Simulation summary

PBEsol predicts that the InGaO3 (0001) surface [R-3, #148] (14.1 Å thin film) has a computed smallest direct gap of 1.739 eV. Experiment gives bulk InGaO3 (β-Ga2O3 type, C2/m) a band gap of 3.3 eV (approximate).

rVV10 gives WSTe [R3m, #160] a computed smallest direct gap of 1.394 eV.

PBEsol gives the ordered Cd0.5Zn0.5Te (110) surface [I-42d, #122] (4.5 Å thin film) a computed smallest direct gap of 2.150 eV.

AM05 gives CdHgTe2 [P3m1] (remark: doubtful: the gap is so narrow that the bands may be crossed or inverted) a computed smallest direct gap of 0.089 eV.

rev-vdW-DF2 gives alpha-SnSe a computed smallest direct gap of 0.691 eV. Experimentally, it has a smallest direct gap of 1.3 eV.

HSEsol predicts that the ordered Zr0.5Ti0.5O2 (100) surface [I-4m2, #119] (7.8 Å thin film) has a computed smallest direct gap of 4.862 eV. Experimentally, bulk Zr0.5Ti0.5O2 (alloy, Pbcn) has a band gap of 3.65 eV (diffuse reflectance at room temperature).

HSE06@PBE predicts that the vacancy-ordered double perovskite PtCs2Br6 (110) surface [Fm-3m, #225] (7.5 Å thin film) has a computed smallest direct gap of 2.731 eV. Measurements on bulk PtCs2Br6 (Fm-3m) find an optical gap of 1.88 eV (powder).

rev-vdW-DF2 gives an atomically thin sheet of orthorhombic GeS [Pnma, #62] (3L) a computed smallest direct gap of 1.330 eV. As measured, bulk GeS (Pnma) has a smallest direct gap of 1.7 eV (single crystal, 20 K, photoreflectance).

PBEsol+D3 gives the ilmenite-type KSbO3 (10-11) surface (18.2 Å thin film) a computed smallest direct gap of 2.574 eV.

HSE06@PBE gives the (010) surface of beta-Ga2Se3 [Cc] (12.0 Å film) a computed smallest direct gap of 2.110 eV. In the lab, bulk Ga2Se3 (Cc) shows a band gap of 2.28 eV (optical absorption edge).

optB88-vdW gives the ZnHgSSe (11-20) surface [P3m1, #156] (6.1 Å thin film) a computed smallest direct gap of 1.603 eV.

RPBE gives the gamma-TaNO (100) surface (18.6 Å thin film) a computed smallest direct gap of 2.169 eV. When bulk TaNO (C2/m) is measured, the smallest direct gap is 2.59 eV (powder, optical).

PBEsol predicts that a (110) slab of thortveitite (Sc2Si2O7) (15.2 Å thin film) has a computed smallest direct gap of 4.207 eV.

r2SCAN+rVV10 gives the (11-20) surface of La3YO6 [P3m1] (3.8 Å film) a computed smallest direct gap of 3.234 eV.

PBE+D3(BJ) predicts that the ordered InAs0.5Sb0.5 (11-20) surface [P3m1, #156] (8.9 Å thin film) has a computed smallest direct gap of 0.937 eV. Experimentally, InAs0.5Sb0.5 (alloy, zinc blende, F-43m) has a band gap of 0.11 eV (film, 5 K, magneto-infrared transmission).

RPBE predicts that the ZnO (110) surface [F-43m, #216] (9.8 Å thin film) has a computed smallest direct gap of 1.203 eV. Measurements on bulk ZnO (zinc blende, F-43m) find a band gap of 3.27 eV.

RPBE predicts that the MgGeN2 (11-20) surface [P3m1, #156] (8.0 Å thin film) has a computed smallest direct gap of 0.838 eV. As measured, MgGeN2 (Pna21) has a band gap of 4.28 eV (film, optical transmittance).

PBE+D4 gives BiSbTe3 [P21/m, #11] (remark: doubtful: the gap is so narrow that the bands may be crossed or inverted) a computed smallest direct gap of 0.073 eV.

HSE06@PBE predicts that the GaSr3N3 (0001) surface [P63/m, #176] (13.4 Å thin film) has a computed smallest direct gap of 1.695 eV.

PBE gives the anatase HfO2 (001) surface (10.6 Å thin film) a computed smallest direct gap of 3.651 eV. When bulk HfO2 (monoclinic, P21/c) is measured, the smallest direct gap is 5.61 eV (powder, 300 K, diffuse reflectance).

HSE06+D3(BJ) predicts that InGaAl2P4 [R3m] has a computed smallest direct gap of 2.224 eV.

PBE+D3 predicts that wurtzite CdS [P63mc, #186] has a computed smallest direct gap of 1.191 eV. In experiments on it, the band gap is 2.42 eV.

revPBE+D3(BJ) gives the (11-20) surface of rhombohedral LaGaO3 [R-3c] (8.3 Å film) a computed smallest direct gap of 2.908 eV. Measurements on bulk LaGaO3 (orthorhombic perovskite, Pnma) find a band gap of 4.4 eV.

HSE06 gives the Ge5SSeTe3 (010) surface [Cm, #8] (4.1 Å thin film) a computed smallest direct gap of 1.549 eV.

HSE06 predicts that the chalcopyrite GaCuSe2 (110) surface [I-42d, #122] (8.0 Å thin film) has a computed smallest direct gap of 2.022 eV. In the lab, bulk GaCuSe2 (chalcopyrite, I-42d) shows a band gap of 1.7 eV (298 K).

HSE06+D3(BJ) gives a sheet of AsI3 [P-31m] (4 layers) a computed smallest direct gap of 2.693 eV.

HSE06@PBE gives the rocksalt LiBr (001) surface (8.3 Å thin film) a computed smallest direct gap of 6.022 eV. In experiments on bulk LiBr (NaCl structure, Fm-3m), the band gap is 7.6 eV.

HSE06@PBE predicts that the (10-10) surface of wurtzite CdTe [P63mc] (16.2 Å film) has a computed smallest direct gap of 1.687 eV. Measurements on CdTe (wurtzite, P63mc) find a band gap of 1.53 eV (nanostructure, micro-photoluminescence).

LDA predicts that the GaIn2As2Sb (11-20) surface [P3m1, #156] (4.4 Å thin film) has a computed smallest direct gap of 1.575 eV.

PBE gives the ordered Sn0.5Si0.5O2 (100) surface [P-421m, #113] (8.9 Å thin film) a computed smallest direct gap of 1.375 eV.

PBE+D3(BJ) gives an atomically thin sheet of InTe [P63/mmc, #194] (2L) a computed smallest direct gap of 1.098 eV. Measurements on InTe (P63/mmc) find a band gap of 2.1 eV (film, 1 layer, scanning tunnelling spectroscopy).

HSE06 predicts that the AlN (110) surface [Fm-3m, #225] (15.7 Å thin film) has a computed smallest direct gap of 2.476 eV. Experimentally, AlN (F-43m) has a smallest direct gap of 5.93 eV (film, spectroscopic ellipsometry).